Simulation summary

Calculations on Al2C (space group P-3m1) with r2SCAN-L yield a near-Fermi-level density of states (DOS, window half-width ≈ 0.2 eV) of 0.144 states/eV per atom.

Calculations on Cd3MgS2Se2 (space group R3m) with DFT-PBEsol yield a bulk modulus K of 55 GPa.

Calculations on Ce2TiAlO6 (space group R-3) with DFT-PBEsol yield a D<sub>calc</sub> of 6.680 g/cm3, a ⟨d<sub>NN</sub>⟩ of 2.002 Å, an a of 5.466 Å and a mean separation ⟨d⟩ between cerium and its 9 closest neighbors of 2.598 Å.

Calculations on Mg6GaSn (space group P4/mmm) with SevenNet-l3i5 (machine-learned potential) (remark: without LO-TO splitting) yield a highest optical phonon frequency at Γ of 221 cm-1.

Calculations on NiAl4 (space group R-3m) (on the lattice of AgAl4) with DFT-PBEsol yield a computed band-gap energy of 0.00 eV.

Calculations on RuTi (space group R-3m, rhombohedral) with BEEF-vdW yield a near-Fermi-level density of states (DOS, window half-width ≈ 0.4 eV) of 0.322 states/eV per atom.

Calculations on RhCo<sub>3</sub>Zn<sub>4</sub> (space group P4/mmm, tetragonal) (cell parameters taken from RhPt<sub>3</sub>Zn<sub>4</sub>) with PBEsol+SOC yield a magnetic moment per atom of 0.32 μ_B/atom.

With r2SCAN+D3(BJ), we obtain for La2InGaO6 (space group R-3) a conduction-band effective mass of 0.54 m_e.

Calculations on NaSrAlH<sub>6</sub> (space group F-43m, cubic) (sheared by +4.5% between the [001] and [110] axes) with DFT-r2SCAN yield a lowest zone-center optical phonon frequency (negative if imaginary) of -153.0 cm-1, an average high-frequency dielectric constant of 3.569 and a n<sub>avg</sub> (long-wavelength limit, mean over directions) of 1.889.

With SevenNet-0 (machine-learned potential), we obtain for Co<sub>2</sub>NiMgC (space group P4/mmm, tetragonal) a highest zone-center phonon frequency of the computed cell of 519.8 cm-1 and an alloy formation enthalpy from the Pm-3m parent compounds Co<sub>3</sub>MgC and Ni<sub>3</sub>MgC of 15.28 meV atom⁻¹.

With PET-OMAD-S (machine-learned potential), we obtain for CaCd<sub>2</sub>Sb<sub>2</sub> (space group P-3m1, trigonal) (under 2 GPa) (remark: doubtful) an average lattice thermal conductivity at 300 K of 1.761 W/m-K, a basal-plane (⊥ c) lattice thermal conductivity at T = 300 K of 1.866 W/m-K, a c-axis lattice thermal conductivity at 300 K of 1.550 W/m-K and a Tr(κ<sub>L</sub>)/3 at 300 K with zero isotopic mass variance of 1.767 W/m-K. Experiment gives CaCd2Sb2 (P-3m1) at ambient pressure a thermal conductivity of 1.06 W/(m K) (295 K, less the electrons' part, measured total less a negligible Wiedemann-Franz part).

Calculations on MnAu2Ga (space group Fm-3m) with HISS yield a near-Fermi-level density of states (DOS, window half-width ≈ 0.2 eV) of 0.245 states/eV per atom, a spin polarization ratio near the Fermi energy of -15.90 % and a largest on-site spin moment of 4.574 μB.

With DFT-r2SCAN, we obtain for ScZrRh<sub>6</sub> (space group P4/mmm, tetragonal) a near-Fermi-level density of states (DOS, window half-width ≈ 0.2 eV) of 0.844 states/eV per atom.

Calculations on Sc<sub>4</sub>Pt<sub>3</sub> (space group R-3m, rhombohedral) with DFT-PBEsol (remark: without LO-TO splitting) yield a highest optical phonon frequency at Γ of 260 cm-1.

Calculations on InGaAsSb (space group P4mm, tetragonal) (+0.75% biaxial strain parallel to (001)) with HISS+SOC yield a computed band-gap energy of 0.00 eV.

With OFR2, we obtain for OsSi2 (space group Fm-3m) (on the lattice of FeSi2) a near-Fermi-level density of states (DOS, window half-width ≈ 0.2 eV) of 0.521 states/eV per atom and a Fermi velocity averaged over the Fermi surface of 7.530 10⁵ m/s.

With MACE-MPA-0 (machine-learned potential), we obtain for CaHf<sub>2</sub>Pt<sub>3</sub> (space group P4/mmm, tetragonal) an enthalpy of formation of -1.04 eV per atom.

Calculations on Pb<sub>2</sub>AlTaO<sub>6</sub> (space group Fm-3m, cubic) (-3% biaxial strain parallel to (001)) with OFR2 yield an E<sub>strained</sub> − E<sub>unstrained</sub> of 23.97 meV atom⁻¹ and a direction-averaged in-plane stress σ<sub>ip</sub> (positive for tension) of -11.02 GPa.

Calculations on MgGeO<sub>3</sub> (space group C2/m, monoclinic) with DFT-HSE06 yield a computed band-gap energy of 4.81 eV. In experiments on MgGeO3 (Pbca), the optical gap is 5.68 eV (polycrystal, 295 K, diffuse reflectance).

Calculations on Co<sub>2</sub>GaGe<sub>2</sub> (space group P-3m1, trigonal) with DFT-r2SCAN yield an enthalpy of formation of -0.09 eV per atom.

Calculations on Hf2MnAu (space group P4/mmm) with DFT-HSE06 yield a bulk modulus K of 159 GPa.

Calculations on Cu2HgSnSe2Te2 (space group Fmm2) with r2SCAN+SOC (remark: doubtful: it includes the strain energy of another functional's geometry) yield an enthalpy of formation of -0.25 eV per atom.

Calculations on V<sub>6</sub>Mo (space group R-3, rhombohedral) with DFT-HSE06 yield a computed band-gap energy of 0.00 eV.

With DFT-PBEsol, we obtain for MgBeZn<sub>2</sub>O<sub>4</sub> (space group I-42m, tetragonal) an enthalpy of formation of -2.07 eV per atom.